Computed values

| crystal | space group | system | method | result | experiment |
|---|---|---|---|---|---|
| CsAu | Pm-3m | at 2 GPa | PBEsol | unit-cell parameter a 4.032 Å; density 8.359 g cm⁻³; average nearest-neighbor distance 3.491 Å; shortest Cs–X distance (X in the first shell) 3.491 Å; longest Cs–X distance (X = first-shell neighbor) 3.491 Å; dilatation ΔV/V -9.612 % | CsAu (CsCl type, Pm-3m) at ambient pressure: density = 7.065 g/cm³; CsAu (Pm-3m) at ambient pressure: a = 4.262 Å (diffraction) |
| BiIn₂IrO₈ | Cmmm, #65 | -0.8% biaxial strain in the (001) plane | r2SCAN | unit-cell parameter a 6.692 Å; cell parameter along the b axis 6.872 Å; c-axis lattice parameter 6.593 Å; density 8.313 g cm⁻³; average nearest-neighbor distance 2.011 Å; shortest In–X distance (X in the first shell) 2.122 Å | - |
| MgMoN2 | P63/mmc | - | HSE06 | unit-cell parameter a 2.893 Å; c-axis lattice parameter 10.49 Å; density 6.475 g cm⁻³; average nearest-neighbor distance 2.113 Å; shortest Mo–X distance (X in the first shell) 2.102 Å; longest Mo–X distance (X = first-shell neighbor) 2.102 Å | a = 2.911, c = 10.55 Å (powder XRD) |
| Pt2In | P63/mmc | - | r2SCAN | unit-cell parameter a 4.548 Å; c-axis lattice parameter 5.664 Å; density 16.53 g cm⁻³; average nearest-neighbor distance 2.695 Å; shortest In–X distance (X in the first shell) 2.626 Å; longest In–X distance (X = first-shell neighbor) 2.983 Å | - |
| InZnY | C2/m, #12 | - | r2SCAN | unit-cell parameter a 10.88 Å; cell parameter along the b axis 4.577 Å; c-axis lattice parameter 7.313 Å; density 6.604 g cm⁻³; average nearest-neighbor distance 2.785 Å; interaxial angle β in the conventional cell 132.0 deg | - |
| thortveitite-type scandium pyrogermanate | - | at 12 GPa | HSE06 | unit-cell parameter a 6.458 Å; cell parameter along the b axis 8.389 Å; c-axis lattice parameter 4.816 Å; density 4.509 g cm⁻³; shortest Sc–X distance (X in the first shell) 2.031 Å; longest Sc–X distance (X = first-shell neighbor) 2.129 Å | - |
| Al₃TiHf₄ | Fmmm, #69 | +3% biaxial strain in the (001) plane | r2SCAN | unit-cell parameter a 6.341 Å; cell parameter along the b axis 8.167 Å; c-axis lattice parameter 12.00 Å; density 9.009 g cm⁻³; average nearest-neighbor distance 2.969 Å; shortest Ti–X distance (X in the first shell) 2.959 Å | - |
| Rh₂ScYbTe₂ | P4̄m2, #115 | +0.5% biaxial strain in the (001) plane | r2SCAN | unit-cell parameter a 4.519 Å; c-axis lattice parameter 6.367 Å; density 8.671 g cm⁻³; average nearest-neighbor distance 2.742 Å; shortest Rh–X distance (X in the first shell) 2.693 Å; longest Rh–X distance (X = first-shell neighbor) 2.839 Å | - |